At the GW (G₀W₀@PBE) level, rhombohedral ordered Mg0.5Zn0.5SnO3 (R3, rhombohedral) shows a theoretical energy band gap of 3.04 eV.

At the r²SCANh level, tetragonal HfSiO4 (P-42_1m, tetragonal) shows a theoretical energy band gap of 4.60 eV. Experimentally, HfSiO4 (amorphous) has a band gap of 6.0 eV.

At the PBE+D3(BJ) level, rhombohedral RbBiO2 (R-3m, rhombohedral) shows a harmonic average of the effective mass of holes over crystal directions of 1.812 m_e, a Voigt–Reuss–Hill shear modulus of 38.17 GPa, a Young's modulus (Voigt–Reuss–Hill average) of 96.92 GPa, a single-crystal elastic constant C11 of 133.3 GPa and a single-crystal elastic constant C12 of 44.94 GPa.

According to PBE+rVV10L, orthorhombic ordered Ta0.5Nb0.5HfGe2 (Pmmm, orthorhombic) (in the unit cell of TaHf2NbSi4) has a theoretical energy band gap of 0.00 eV.

According to optB88-vdW, VTaSi2 (R-3m) (remark: doubtful: it includes the strain energy of another functional's geometry) has an enthalpy of formation of 0.01 eV/atom.

According to PBE, an atomically thin sheet of Mo3Nb2VS12 (-3% equibiaxial in-plane strain) has an average DOS within approximately ±0.2 eV of the Fermi level of 0.581 states/eV per atom, an E_strain of 26.36 meV per atom and a mean in-plane 2D stress (positive = tensile) of -4.707 N/m.

According to PBEsol, Ni2AsBi (P-6m2) (-1.5% biaxial strain in the (0001) plane) has a cell length a of 3.755 angstrom, a c-axis lattice parameter of 5.327 angstrom, a density ρ of 10.24 g/cm³, a mean nearest-neighbor separation of 2.465 angstrom, a minimum first-shell coordination distance d_min of As of 2.474 angstrom and a maximum distance from As to its first-shell neighbors of 2.474 angstrom.

According to LDA, an atomically thin sheet of MoVTe4 (remark: doubtful) has a work function of 5.21 eV.

At the LDA level, orthorhombic In4PBi3 (Amm2, orthorhombic) shows a c-axis lattice parameter of 8.840 angstrom, a density ρ of 8.825 g/cm³, a mean nearest-neighbor separation of 2.865 angstrom and a minimum first-shell coordination distance d_min of P of 2.675 angstrom.

At the MACE-MPA-0 (machine-learned potential) level, trigonal Fe3Co2Pd (P-3m1, trigonal) shows a lowest optical-branch frequency at the BZ center (negative for an imaginary mode) of 126.2 cm⁻¹.

At the PBEsol level, orthorhombic GaB2P3 (Cmc2_1, orthorhombic) ((100)-plane biaxial strain: -1.2%) shows a volume of 13.9 Å³ per atom.

At the GFN1-xTB (tight binding) level, orthorhombic Mo3ReS8 (Pmm2, orthorhombic) ((010)-plane biaxial strain: -2%) (remark: doubtful: it relaxed to a cell whose proportions differ from the given one's by over 8%) shows an average DOS within approximately ±0.4 eV of the Fermi level of 0.230 states/eV per atom, an E_strain of 8.244 meV per atom and a ⟨σ_∥⟩ (tension positive) of -3.740 GPa.

At the r2SCAN level, a sheet of Sc2SSeTe (remark: doubtful) shows an electron affinity of 4.57 eV.

According to PBEsol, rhombohedral Ba3Mn2O8 (R-3m, rhombohedral) (uniaxial strain ∥ [0001]: +0.5%) (remark: doubtful) has a harmonic average of the effective mass of holes over crystal directions of 4.505 m_e.

At the PET-MAD-S 1.6 (machine-learned potential) level, cubic AuScZn2 (Fm-3m, cubic) shows a volume of 16.1 Å³ per atom.

At the PBE level, cubic Hg3Bi2 (Pn-3m, cubic) shows a volume of 36.0 Å³ per atom.

At the PBEsol level, NaMgAs (P4/nmm) (-0.75% biaxial strain in the (001) plane) shows a volume of 22.6 Å³ per atom. Experimentally, unstrained NaMgAs (P4/nmm) has a volume of 23.26 Å³/atom (diffraction).

According to PBEsol, rhombohedral Ti4NbN5 (R-3m, rhombohedral) has a cell length a of 2.990 angstrom, a c-axis lattice parameter of 36.98 angstrom, a density ρ of 6.165 g/cm³ and a mean nearest-neighbor separation of 2.111 angstrom.

At the PBE0@PBE level, MgGa2O4 (R3m) shows a theoretical energy band gap of 5.03 eV.

At the PBE level, rhodochrosite (MnCO3) shows a theoretical minimum vertical band gap of 2.437 eV.

According to LDA, tetragonal ordered InP0.5As0.5 (P-4m2, tetragonal) ((001)-plane biaxial strain: +0.75%) has a theoretical energy band gap of 0.00 eV.

At the PBEsol level, an atomically thin sheet of CuSn3O4 (ε_yy = +6%, other strain components zero, y in-plane and ⊥ shortest lattice vector) shows a net spin moment of 0.08 μB/atom.

At the PBE level, SiO2 (C2) (remark: doubtful) shows a harmonic average of the effective mass of holes over crystal directions of 4.667 m_e.

According to PBEsol, beta-Si3N4 (P63/m symmetry prior to optimization) has an enthalpy of formation of -1.17 eV/atom. Measurements on Si3N4 (P63/m) find a formation enthalpy of -828 kJ/mol (powder, 298.15 K, fluorine combustion calorimetry).

At the PBE level, monoclinic ordered Sn0.5Ge0.5Sb2S4 (Cm, monoclinic) shows an effective mass of electrons of 0.18 m_e.

According to PBEsol, orthorhombic ordered Mg0.5Zn0.5Se0.5Te0.5 (Pmm2, orthorhombic) ((001)-plane biaxial strain: +0.5%) has a cell length a of 4.231 angstrom, a cell length b of 4.298 angstrom, a c-axis lattice parameter of 6.012 angstrom, a density ρ of 4.500 g/cm³, a mean nearest-neighbor separation of 2.549 angstrom and a minimum first-shell coordination distance d_min of Se of 2.502 angstrom.

According to HSE06@PBE, tetragonal K2Zn6O7 (P4_2/mnm, tetragonal) has a theoretical minimum vertical band gap of 2.574 eV.

According to AM05, LaLuAl2O6 (I-42m) has an effective mass of electrons of 0.73 m_e.

At the PBEsol level, trigonal PbSiBi2 (P3m1, trigonal) shows a volume of 33.1 Å³ per atom.

At the PBE level, orthorhombic Sn2CO6 (C222, orthorhombic) shows an enthalpy of formation of -1.04 eV/atom.

At the PBE level, cubic TiSi3Ge4 (P-43m, cubic) (remark: without LO-TO splitting) shows a highest Γ-point phonon frequency of 356 cm⁻¹.

At the PBE level, hexagonal BaMnO3 (P6_3cm, hexagonal) (uniaxial strain ∥ [0001]: +1%) shows a theoretical energy band gap of 0.37 eV.